Simulation summary

Compound & Space group & System & Theory & Result & experimental value \\
\hline
B1 PbSe & - & +3% uniaxial strain along [001] & GW (G0W0 from PBEsol) & calculated direct band gap 0.638 eV & unstrained PbSe (rocksalt, Fm-3m): smallest direct gap 0.29 eV (300 K, direct) \\
potassium telluride (K$_2$Te) & Fm$\bar{3}$m, #225 & at 4.5 GPa & GGA-PBEsol & calculated direct band gap 2.824 eV & - \\
SiC & P$\bar{6}$m2, #187 & -0.5% biaxial strain in the (0001) plane & LDA & energy difference ΔE with respect to the unstrained lattice 1.575 meV atom⁻¹; average in-plane normal stress (+ tensile, − compressive) -3.803 GPa & - \\
galena (PbS) & - & at 1.5 GPa & SevenNet-0 (machine-learned potential) & volume 26.4 Å³/atom & PbS (Fm-3m) at ambient pressure: volume 26.15 Å³/atom (diffraction) \\